First-principles data

With GGA-PBEsol, we obtain for the (110) facet of CoFe in Pm-3m (9.9 Å thick) a workfunction of 4.99 eV.

Calculations on the (10-10) facet of HfRe2 in P6_3/mmc (13.6 Å thick) with optB88-vdW yield a workfunction of 4.31 eV.

With RPBE, we obtain for the (100) facet of FeB-type HfSi (6.9 Å thick) a workfunction of 2.29 eV.

Calculations on the (110) facet of TiNbSi4 in F222 (4.1 Å thick) with GGA-PBEsol yield a workfunction of 4.20 eV.

Calculations on the (010) facet of PtPd2Ni3Si3 in Amm2 (15.9 Å thick) with r²SCAN yield a workfunction of 4.75 eV.

Calculations on the (0001) facet of trigonal Te in P3_121 (10.0 Å thick) with GGA-PBEsol yield a workfunction of 4.40 eV. In the lab, Te (P3121) shows a work function of 4.8 eV (photoelectric).

With GGA-PBEsol, we obtain for the (001) surface of rock-salt LaS in Fm-3m (8.7 Å film) a workfunction of 2.20 eV. In the lab, LaS (phase not stated) shows a work function of 4.15 eV (1700 K, thermionic emission).

With GGA-PBE, we obtain for the (001) facet of PtSn4 in Ccce (6.5 Å thick) a workfunction of 4.16 eV. Measurements on PtSn4 (orthorhombic PtSn4, Ccce) find a work function of 4.7 eV (film, (010) face, photoemission secondary electron cut-off).

With GGA-PBEsol, we obtain for a (110) thin film of MnO (ca. 9 Å thick) (remark: not the ground state) a workfunction of 3.56 eV.

Calculations on the (10-10) facet of CoCuSn2 in P-3m1 (3.4 Å thick) with r²SCAN yield a workfunction of 4.53 eV.

Calculations on the (001) facet of AgAl in I4_1/amd (8.4 Å thick) with GGA-PBE yield a workfunction of 4.45 eV.

With r²SCAN, we obtain for the (110) surface of gamma-TiAl in P4/mmm (12.0 Å film) a workfunction of 4.13 eV.

Calculations on the (001) facet of Ni3Sn2Sb2 in C2/m (5.0 Å thick) with r²SCAN yield a workfunction of 4.59 eV.

With GGA-PBEsol, we obtain for the (010) facet of HfFeSi in Pnma (7.9 Å thick) (remark: doubtful) a workfunction of 4.49 eV.

Calculations on the (010) facet of TiMo2 in Fmmm (11.4 Å thick) with GGA-PBE yield a workfunction of 4.49 eV.

With GGA-PBEsol, we obtain for the (110) facet of Heusler TiRu2Al (12.8 Å thick) a workfunction of 4.71 eV.